DFT results

ordered Cu4Sn0.5Ge0.5 (P422); DFT-r2SCAN; lattice constant a 4.880 Å; lattice constant c 5.902 Å; density 8.266 g/cm³; mean distance to the nearest neighbour 2.432 Å; shortest distance from Cu to its first shell of neighbours 2.388 Å; longest distance from Cu to its first shell of neighbours 2.763 Å
VMnCoPt (Pmmm); DFT-PBEsol (remark: doubtful); lattice constant a 3.596 Å; lattice constant b 3.652 Å; lattice constant c 3.692 Å; density 12.33 g/cm³; mean distance to the nearest neighbour 2.562 Å
double perovskite Ba2MgUO6, (111) plane strained biaxially by +2%; DFT-r2SCAN; lattice constant a 8.469 Å; density 6.927 g/cm³; mean distance to the nearest neighbour 2.268 Å; shortest distance from Ba to its first shell of neighbours 2.948 Å; longest distance from Ba to its first shell of neighbours 3.026 Å; strain normal to the (111) plane -1.250 % [experiment: unstrained Ba2MgUO6 (Fm-3m): a = 8.381 Å (experimental value quoted from Galasso)]
Mn23B2C4 (Imm2); DFT-PBE; lattice constant a 7.352 Å; lattice constant b 10.44 Å; lattice constant c 7.354 Å
Sc4NO3 (Pm-3m); DFT-r2SCAN; lattice constant a 4.454 Å; density 4.544 g/cm³; mean distance to the nearest neighbour 2.227 Å
ordered Sn0.25Ge0.5Si0.25Se2 (P-4); DFT-HSE06; lattice constant a 6.023 Å; lattice constant c 9.673 Å; density 4.371 g/cm³; mean distance to the nearest neighbour 2.341 Å; shortest distance from Ge to its first shell of neighbours 2.357 Å; longest distance from Ge to its first shell of neighbours 2.379 Å
Pb2SnSTe2 (I4/mmm), P = 1.5 GPa; DFT-HSE06; lattice constant a 4.437 Å; lattice constant c 18.63 Å; density 7.429 g/cm³; mean distance to the nearest neighbour 3.011 Å; shortest distance from Pb to its first shell of neighbours 2.899 Å; longest distance from Pb to its first shell of neighbours 3.292 Å
27H-silicon carbide, (0001) plane strained biaxially by +0.5%; DFT-HSE06; lattice constant a 3.089 Å; lattice constant c 67.79 Å; density 3.209 g/cm³; mean distance to the nearest neighbour 1.887 Å; shortest distance from C to its first shell of neighbours 1.886 Å; longest distance from C to its first shell of neighbours 1.892 Å [experiment: unstrained SiC (27H, P3m1): a = 3.079, c = 67.996 Å; unstrained SiC (4H, P63mc): density 3.2 g/cm³]